{"formula": "antifluorite Li2Te", "case": "-1.2% uniaxial strain along [111]", "xc": "PBE", "CBM effective mass [m₀]": 0.36}
{"formula": "B1 ScN", "case": "+0.75% biaxial strain in the (001) plane", "xc": "WC", "remark": "without LO-TO splitting", "highest Γ-point phonon frequency [1/cm]": 321, "experiment": "ScN (Fm-3m): highest zone-centre phonon 340.7 cm⁻¹ (film, spectroscopic ellipsometry)"}
{"formula": "As1 Nb1 Si1", "sg": "P4/nmm", "case": "-1% biaxial strain in the (001) plane", "xc": "r2SCAN", "ρ_0 × λ (∥ c) [10⁻¹⁶ Ω m²]": 81.68, "strain-induced change in total energy [meV per atom]": 3.604, "⟨σ_∥⟩ (tension positive) [GPa]": -3.649}
{"formula": "2H-SnS2", "sg": "P-3m1", "case": "-0.75% biaxial strain in the (0001) plane", "xc": "r²SCAN+rVV10", "calculated band gap [eV]": 1.82, "experiment": "unstrained SnS2 (2H polytype, hexagonal layered, P-3m1): band gap 2.48 eV (single crystal, 0 K, FTIR optical absorption)"}
{"formula": "As2 Cd1 O6", "sg": "P-31m", "xc": "HSE06", "calculated smallest valence-to-conduction band gap at the same k-point [eV]": 4.224}
{"formula": "α-GeTe", "sg": "R3m", "case": "+3% biaxial strain in the (11-20) plane", "xc": "CHGNet 0.3.0 (machine-learned potential)", "remark": "doubtful", "strain-induced change in total energy [meV per atom]": 2.929, "⟨σ_∥⟩ (tension positive) [GPa]": 0.583}
{"formula": "AlH3", "sg": "R-3c", "case": "+1.5% biaxial strain in the (0001) plane, other dimensions held", "xc": "HSE06@PBE", "calculated smallest valence-to-conduction band gap at the same k-point [eV]": 3.641, "experiment": "unstrained AlH3 (R-3c): optical gap 3.72 eV (powder, UV-vis diffuse reflectance absorption edge)"}
{"formula": "intermetallic CuAl3", "sg": "Cmmm", "xc": "PBEsol", "remark": "without LO-TO splitting", "highest Γ-point phonon frequency [1/cm]": 400}
{"formula": "monoclinic ZrO2", "sg": "P2_1/c", "case": "at 6 GPa", "xc": "HSE06@PBE", "calculated smallest valence-to-conduction band gap at the same k-point [eV]": 5.948, "experiment": "ZrO2 (monoclinic, P21/c) at ambient pressure: smallest direct gap 5.3 eV (electron energy loss spectroscopy)"}
{"formula": "LaLuS2", "sg": "P4/mmm", "xc": "PBEsol", "volume [A^3/atom]": 21.8}
{"formula": "Ca2Pb", "sg": "Fm-3m", "xc": "PET-OMAD-S (machine-learned potential)", "modulus of rigidity (Hill average) [GPa]": 13.54, "Young's modulus (Voigt–Reuss–Hill average) [GPa]": 34.76, "C11 [GPa]": 47.60, "C12 [GPa]": 16.33, "C44 [GPa]": 12.30, "Voigt-Reuss-Hill Poisson ratio ν_VRH": 0.283}
{"formula": "cadmium zinc oxide (CdZn2O3)", "sg": "I-4m2", "xc": "PBEsol", "volume [A^3/atom]": 13.2}